Simulation summary

We ran DFT-r2SCAN on CsCl-type AuZn (at 10 GPa) (remark: without LO-TO splitting) and found that its highest Γ-point phonon frequency is 165 cm⁻¹.

When tetragonal C2Y (-1% uniaxial deformation along [001]) is calculated with DFT-PBEsol (remark: without LO-TO splitting), the highest Γ-point phonon frequency is 1666 cm⁻¹.

We ran DFT-PBEsol on BaMg2Sb2 [P-3m1, No. 164] (remark: without LO-TO splitting) and found that its highest Γ-point phonon frequency is 237 cm⁻¹.

When CdMgTe3Zn [P3m1, No. 156] is calculated with DFT-PBEsol (remark: without LO-TO splitting), the highest Γ-point phonon frequency is 266 cm⁻¹.

We ran MACE-MPA-0 (machine-learned potential) on AuPd2Sn [P-6m2, No. 187] (remark: without LO-TO splitting) and found that its highest Γ-point phonon frequency is 179 cm⁻¹.

We ran DFT-PBEsol on cubic F6K2Si (at 6 GPa) (remark: without LO-TO splitting) and found that its highest Γ-point phonon frequency is 745 cm⁻¹. In the lab, F6K2Si (cubic, Fm-3m) at ambient pressure shows a highest zone-centre phonon of 722 cm⁻¹ (powder, infrared and INS).

We ran PET-MAD-S 1.6 (machine-learned potential) on L11 CuPt [R-3m, No. 166] (remark: without LO-TO splitting) and found that its highest Γ-point phonon frequency is 244 cm⁻¹.

When CsCl-type MoTa is calculated with DFT-PBEsol (remark: without LO-TO splitting), the highest Γ-point phonon frequency is 229 cm⁻¹.

We ran DFT-PBEsol on D022 TiAl3 [I4/mmm] (at 9 GPa) (remark: without LO-TO splitting) and found that its highest Γ-point phonon frequency is 386 cm⁻¹.

When FLi is calculated with DFT-PBEsol (remark: without LO-TO splitting), the highest Γ-point phonon frequency is 315 cm⁻¹. In the lab, FLi (Fm-3m) shows a highest zone-centre phonon of 305.2 cm⁻¹.

We ran PET-OMat-S (machine-learned potential) on AlC2Ti [R-3m, No. 166] (remark: without LO-TO splitting) and found that its highest Γ-point phonon frequency is 689 cm⁻¹.

We ran DFT-PBEsol on AgGa2Ti [I-4m2, No. 119] (remark: without LO-TO splitting) and found that its highest Γ-point phonon frequency is 244 cm⁻¹.

We ran DFT-PBE on N4NbSi3 [Pm-3m, No. 221] (remark: without LO-TO splitting) and found that its highest Γ-point phonon frequency is 500 cm⁻¹.

We ran DFT-r2SCAN on PtRh [P-3m1, No. 164] (remark: without LO-TO splitting) and found that its highest Γ-point phonon frequency is 223 cm⁻¹.

We ran DFT (LDA) on Na2O [Fm-3m] (remark: without LO-TO splitting) and found that its highest Γ-point phonon frequency is 304 cm⁻¹.

We ran DFT-PBEsol on CdZn2SSe2 [I-4m2] (remark: without LO-TO splitting) and found that its highest Γ-point phonon frequency is 284 cm⁻¹.